Calculated properties

Task: estimate the PBE0 result for ScGe<sub>2</sub>SbTe<sub>5</sub> (P3m1) (-1% uniaxial strain along [11-20]).
Answer: calculated band gap 1.22 eV

When GaPO4 (P3121) is measured, the volume is 12.60 Å³/atom (173 K, diffraction).
Task: estimate the DFT-PBE result for alpha-gallium phosphate (P3<sub>1</sub>21).
Answer: volume 13.6 Å³ per atom

Task: estimate the PBE+D3(BJ) result for monoclinic indium monoselenide.
Answer: volume 25.7 Å³ per atom

Task: estimate the WC result for gallium (R-3m).
Answer: density of states within about 0.4 eV of the Fermi level 0.273 states/eV per atom

Q: What does DFT (LDA) give for SnHf3O8 (P3m1)?
A: The density is 3.728 g/cm³, the mean distance to the nearest neighbour is 1.917 Å, the lattice constant a is 6.271 Å, the lattice constant c is 10.23 Å and the mean distance from the Hf site to its 4 nearest neighbours is 1.920 Å.

Q: What does PET-MAD-S 1.6 (machine-learned potential) give for AuCuSn<sub>2</sub> (R-3)?
A: The energy of formation is -0.05 eV per atom.

Task: estimate the DFT-PBEsol result for GeSi<sub>2</sub> (Imm2).
Answer: lattice constant a 3.897 Å, lattice constant b 11.67 Å, lattice constant c 5.497 Å, density 3.422 g/cm³, mean distance to the nearest neighbour 2.367 Å and shortest distance from Si to its first shell of neighbours 2.351 Å

Q: What does revTPSS give for BePbAs2 (R3m)?
A: The energy of formation is 0.09 eV per atom.